At the r²SCAN+U level, LaCrO3 (space group Pm-3m) shows an energy of formation of -3.16 eV per atom. Experiment gives LaCrO3 (Pnma) a formation enthalpy of -1536 kJ/mol, or -3.184 eV/atom (298.15 K, from solid-state cell emf measured at 875-1175 K).
According to PBE, BI3Li4O2 (space group P21) has an energy of formation of -1.64 eV per atom.
According to r2SCAN, ordered Na0.75Li0.25 (space group Pm-3n) has an energy of formation of 0.05 eV per atom.
At the r2SCAN level, potassium silver nickel fluoride (KAgNiF6) (space group F-43m) shows an energy of formation of -2.02 eV per atom.
At the r2SCAN level, Sr2Ge (space group Fm-3m) shows an energy of formation of -0.64 eV per atom.
At the r2SCAN level, calcium gadolinium rhenium oxide (CaGdReO6) (space group C222) shows an energy of formation of -2.65 eV per atom.
According to r²SCAN+U+rVV10, BiMnVO5 (space group P-1) has an energy of formation of -2.06 eV per atom.
According to PBE, B2BiLaO6 (space group Pc) has an energy of formation of -2.44 eV per atom.